compound & symmetry & functional & remark & result & lab value \\
\hline
hexagonal diiron phosphide & - & LAK & - & spin moment of Fe 3.14 μB & ordered moment 0.92 μB (single crystal, for Fe, 77 K, polarized neutron diffraction at liquid-nitrogen temperature) \\
D03 triiron silicide & - & OFR2 & - & spin moment of Fe 2.53 μB & ordered moment 2.3 μB (D03, for Fe, B site, approximate, neutron diffraction) \\
Fe2 Ga1 Mn1 & Fm$\bar{3}$m & r²SCAN & - & spin moment of Fe 2.62 μB; spin moment of Mn 3.50 μB & - \\
orthoferrosilite (ferrous metasilicate) & - & PBE+D3 & D3 may have made this false; it relaxed far from the starting structure & spin moment of Fe 3.36 μB & - \\
FeAl$_{2}$O$_{4}$ (iron(II) aluminate) & Fd$\bar{3}$m & rVV10 & - & spin moment of Fe 3.15 μB & - \\
theta-Fe4Al13 & C2/m & HSE & - & spin moment of Fe 2.35 μB & - \\
Fe1 Pb4 S14 Sb6 & P2$_{1}$/c & r²SCAN+D3 & D3 may have made this false & spin moment of Fe 3.35 μB & - \\
FeCr2O4 & Fd-3m & revTPSS & - & spin moment of Fe 3.11 μB; spin moment of Cr 2.34 μB & - \\